{"formula": "YCuOS", "sg": "P4/nmm, #129", "xc": "r2SCAN", "low-frequency dielectric constant": 20.9}
{"formula": "(H₃O)Cl·2H₂O", "sg": "Cc, #9", "xc": "r²SCAN+rVV10", "ΔE_hull [meV atom⁻¹]": 0.0, "E_coh [eV atom⁻¹]": 3.42, "density ρ [g/cm^3]": 1.48}
{"formula": "SrMgCoF₆", "sg": "P3̄1c, #163", "xc": "HSE06", "optical dielectric constant": 2.03, "n": 1.43, "birefringence": 0.014, "reflectance R (hν < E_g)": 0.031, "α_e [Å³ per formula unit]": 7.70}
{"formula": "Ti₃O₃N₂", "sg": "Cmcm, #63", "case": "conduction-band electrons", "xc": "HSE06+SOC", "peak relaxation-time-normalized power factor at 300 K with S at least 100 μV K⁻¹ in absolute value [×10¹⁰ W/(m K² s)]": 11}
{"formula": "NH₄CdCl₃", "sg": "Pnma, #62", "xc": "r²SCAN and r²SCAN+rVV10", "remark": "has imaginary modes", "optical dielectric constant": 3.04, "n": 1.74, "birefringence": 0.037, "reflectance R (hν < E_g)": 0.073, "α_e [Å³ per formula unit]": 12.6, "frequency of the highest polar LO mode [1/cm]": 3429, "experiment": "refractive index = 1.714 (powder, at 589 nm, middle principal value, grain immersion in white light)"}
{"formula": "TaVO₅", "sg": "Pnma, #62", "case": "conduction-band electrons", "xc": "HSE06+SOC", "thermopower at 300 K for a doping level of 1e+18 cm⁻³ [uV/K]": -452, "thermopower at 300 K for a doping level of 1e+19 cm⁻³ [uV/K]": -259, "thermopower at 300 K for a doping level of 1e+20 cm⁻³ [uV/K]": -107, "thermopower at 300 K for a doping level of 1e+21 cm⁻³ [uV/K]": -25}
{"formula": "Bi₂MgS₄", "sg": "C2/m, #12", "xc": "r²SCAN+SOC", "electrical conductivity per relaxation time σ/τ of the undoped material at 900 K [×10¹⁸ per Ω m s]": 0.0012}
{"formula": "Hf₃Si₂", "sg": "P4/mbm, #127", "xc": "r2SCAN", "electrical resistivity along the a axis at 300 K [μΩ-cm]": 39, "ρ_c(300 K) [μΩ-cm]": 30}